Simulation summary

1. cubic VMnRuZn in F$\bar{4}$3m, No. 216, (110) surface, 8.3 Å thick layer: BEEF-vdW (remark: doubtful) magnetization M 0.57 μB per atom
2. Ga2Al3Sb5 in I-4m2, (100) surface, 8.7 Å film: HISS E$_{vac}$ − E$_{CBM}$ 3.88 eV
3. CoAlF₆(10-10) in R-3, No. 148, 4.3 Å thick layer: LDA (remark: doubtful: it includes the strain energy of another functional's geometry) γ$_{surf}$ 0.80 J/m2
4. BaPtAuBi2 in P21/m: r²SCAN+SOC D(E) averaged from about 0.2 eV below to about 0.2 eV above E$_{F}$ 0.325 states/eV per atom
5. monoclinic Fr$_{2}$GeAs$_{2}$ in C2/c, No. 15, Li$_\text{i}^{0}$ center, supercell of 30 atoms: r2SCAN largest displacement magnitude among host-lattice atoms 0.558 Å
6. tetragonal B$_{5}$N$_{4}$P in I$\bar{4}$m2, No. 119, C$_\text{N}$ center (site 2 of 2), with 25% carbon: PBEsol D(E) averaged from about 0.4 eV below to about 0.4 eV above E$_{F}$ 0.095 states/eV per atom
7. SrPt2InSb in P21/m, (010) surface, 6.8 Å film: HSE06 workfunction 3.82 eV
8. bct tin in I4/mmm, No. 139, (101) surface, 7.7 Å thick layer: PET-MAD-S 1.6 (machine-learned potential) γ$_{surf}$ 0.38 J/m2 [lab value: Sn (I41/amd): mean surface energy 0.685 J/m² (at the melting point)]
9. hexagonal ordered GaTe$_{0.5}$S$_{0.5}$ in P6$_{3}$mc, No. 186, nanosheet, number of layers: 1: r²SCAN+D3(BJ) theoretical minimum direct band gap 1.371 eV
10. hexagonal FGT in P6$_{3}$/mmc, No. 194: r²SCAN+D3(BJ) magnetization M 1.17 μB per atom [lab value: saturation moment per atom 0.7391 μB (2 K, vibrating-sample magnetometry)]
11. tetragonal Fe$_{4}$Co$_{4}$Ni$_{5}$ in I4/m, No. 87: MEAM (force field) K$_{0}$ 192 GPa
12. rhombohedral ordered Mg$_{0.4}$Cd$_{0.6}$S$_{0.6}$Te$_{0.4}$ in R3m, No. 160, (11$\bar{2}$0) surface, 6.4 Å thick layer: PBEsol γ$_{surf}$ 0.37 J/m2
13. monoclinic TaMo$_{5}$ in C2/m, No. 12: PET-MAD-S 1.6 (machine-learned potential) K$_{0}$ 176 GPa
14. cubic strontium indate in Fd$\bar{3}$m, No. 227, N$_\text{O}$ center, substitution level 1/16: r²SCAN+D3(BJ)-ATM net spin magnetization integrated over the cell 1 μ_B, max. atomic spin moment m$_{s}$ 0.746 μ_B
15. orthorhombic InCrO$_{3}$ in Pnma, No. 62: optB88-vdW (remark: not the ground state) max. atomic spin moment m$_{s}$ 2.761 μ_B [lab value: ordered moment 2.5 μB (for Cr, at 1.5 K, by neutron diffraction, on a polycrystal)]
16. tetragonal Ti$_{8}$Zn in I4/mmm, No. 139, (001) surface, 3.9 Å thick layer: BEEF-vdW D(E) averaged from about 0.2 eV below to about 0.2 eV above E$_{F}$ 1.148 states/eV per atom